compound; symmetry; system; functional; remark; net magnetic moment μ [Bohr magnetons per atom]; expt.
Hf4Cr3C2N5; R3m; -; PBEsol; -; 0.40; -
ScAgCu2F8; I-4, No. 82; +3.6% biaxial strain parallel to (001); r2SCAN+D3(BJ)-ATM; -; 0.17; -
Pt3Ni3Cd2; Pmmm, No. 47; ferromagnetic order; PBEsol; -; 0.23; -
MnCo; Pm-3m, No. 221; +4.5% strain along the [001] axis, no transverse cell relaxation; PBEsol; -; 2.02; -
Mn2Co4AlSi; R-3m; -; PBEsol; -; 1.12; -
Ni3O8; R-3, No. 148; -; vdW-DF2; -; 0.36; -
BaFePtO6; P-31c, No. 163; ferromagnetic order; rSCAN; -; 0.23; -
SrCrO2; P4/mmm, No. 123; at the lattice parameters of SrCuO2; HSE06; -; 1.00; -
NaAgCo2O3; C2/c; -; r2SCAN; -; 0.00; -
Zr4Ir4FeCoNi2Al4; I-42m, No. 121; -; BEEF-vdW; -; 0.10; -
Fe2Te3O12; P21/c, No. 14; -; PBEsol; not the ground state; 0.59; -
VTe2 (vanadium ditelluride); Pnnm, No. 58; -; HSE06; not the ground state; 0.00; -
cubic perovskite SrFeO3; Pm-3m; +2% biaxial strain in the (001) plane; WC; -; 0.70; unstrained SrFeO3 (Pm-3m): saturation moment per atom 0.7 μB (in a saturating field, 4 K, pulsed-field magnetization along [111])
L12 FePd3; Pm-3m; -; r2SCAN+SOC; -; 1.10; saturation moment per atom 1.09 μB (experimental moment per formula unit)
HfTa2VO8; C222, No. 21; at p = 9 GPa; HSE06; -; 0.24; -
Pt10NiPd; P2/m; -; r2SCAN+rVV10; -; 0.16; -
Fe13Ga3; Amm2, No. 38; -; LDA; -; 1.78; -
RhNi3Pd2; P4/mmm, No. 123; at the lattice parameters of RhPt3Pd2; r2SCAN; -; 0.77; -
NdSH; P4/nmm, No. 129; -; r2SCAN; -; 1.00; -
Rb2MoOCl5; I4mm, No. 107; -1% biaxial strain parallel to (110); OFR2; -; 0.11; -
Pb2MnWO6 (lead manganese tungstate); C2/m, No. 12; -; HSE06; -; 0.50; -
Pd3NiAu2; P4/mmm, No. 123; antiferromagnetic order between adjacent (100) planes; PBEsol; -; 0.00; -
Fe13Ge3; Pm-3m, No. 221; (001) biaxial strain, ε∥ = +1.5%, ε⊥ = 0; PBEsol; -; 1.62; -
Sc2CrAu9; P4/mmm, No. 123; -; PBEsol; -; 0.38; -
AlFeO3; R3c, No. 161; -; PBEsol+SOC; not the ground state; 1.00; AlFeO3 (orthorhombic, Pna21): saturation moment per atom 0.08 μB (powder, approximate, spontaneous magnetization per Fe)
CuAlF6; P-3, No. 147; -0.8% biaxial strain parallel to (0001); r2SCAN; doubtful; 0.08; -
Fe2Sn; P-3m1, No. 164; -; rMGGAC; -; 1.77; -
TiOF; P41212; -; HSE03; -; 0.33; -
Eu2Zn7Al; P-4m2, No. 115; -; r2SCAN; -; 1.41; -
CePd2Al3In5; Cm, No. 8; -1.5% biaxial strain parallel to (100); HSE06; -; 0.09; -
ZrPt5Co2; I4/mmm; spins alternating (100) planes; r2SCAN; -; 0.00; -
Sc4NiIn3; P4/mmm; spins alternating (100) planes; PBEsol; -; 0.00; -